DFT results

triclinic Ca2Y2HfSi3O13 (P-1) by G0W0 from r²SCAN → quasi-particle gap from single-shot GW 7.71 eV
hexagonal YMn3SnB (P6/mmm) by r2SCAN → largest local moment 2.56 μB, magnetisation μ0M 0.87 T, absolute DOS spin polarization at EF 32 %, energy change from FM to the most stable non-FM ordering 29 meV per magnetic atom
monoclinic Lu2S3 (lutetium sulfide) (C2/m) by HSE06 → calculated min. direct gap 3.11 eV, calculated Eg (with SOC) 2.70 eV [experimental value: Lu2S3 (R-3c): band gap = 3.44 eV (295 K, optical absorption edge)]
ScVOs2 (Fm-3m) by r2SCAN → K0 242 GPa
monoclinic NaLi3Mg4Sb4O16 (C2) by G0W0 with the Bethe-Salpeter equation (from r²SCAN) → calculated optical energy gap from BSE on top of G0W0 4.55 eV, G0W0-BSE energy of the first direct exciton 4.57 eV, calculated exciton binding energy Eb accounted for in the optical band gap 0.56 eV
Ba3SrGe2 (P21/m), (100) surface by r2SCAN (remark: on (100), N next to Ba and Sr, H to Ba, Ge and Sr) → r²SCAN barrier height ΔE‡ for dissociating adsorbed NH3 0.57 eV, r2SCAN TS energy for NH3 dissociation relative to the gas-phase molecule and clean surface -0.01 eV
Zn6In5GaAs6Te6 (Pm) by r²SCAN+rVV10 → modulus of elasticity in shear 28 GPa, Young's modulus 71 GPa
tetragonal BaAc2S4 (I-42d) by r²SCAN+rVV10 → modulus of elasticity in shear 35 GPa, Young's modulus 89 GPa
cubic Zn24Be7SnTe32 (P-43m) by HSEsol → calculated energy band gap 1.60 eV
orthorhombic K40Cu7GaO16Se8 (Imm2) by HSEsol → magnetic moment 0.00 μB/atom
monoclinic Ag16Cd8RuSi7Se24S8 (Cm) by HSEsol → magnetic moment 0.00 μB/atom
hexagonal Al2HfS4 (P6_3/mmc) by r²SCAN+D4 → K0 45 GPa
orthorhombic Mg4NbV3F16 (Immm) by r²SCAN+U → largest local moment 2.29 μB, magnetisation μ0M 0.00 T, energy change from FM to the most stable non-FM ordering -57.2 meV per magnetic atom
orthorhombic Bi2Sn2O7 (bismuth stannate) (P2_12_12_1) by r2SCAN → mass per unit volume 8.26 g/cm^3, energy above the lowest-energy combination of other phases -29 meV/atom, cohesive energy 4.45 eV/atom
triclinic Na3AlO3 (P-1) by r2SCAN → magnetic moment 0.00 μB/atom
WCoBe (Imma) by r2SCAN → magnetic moment 0.56 μB/atom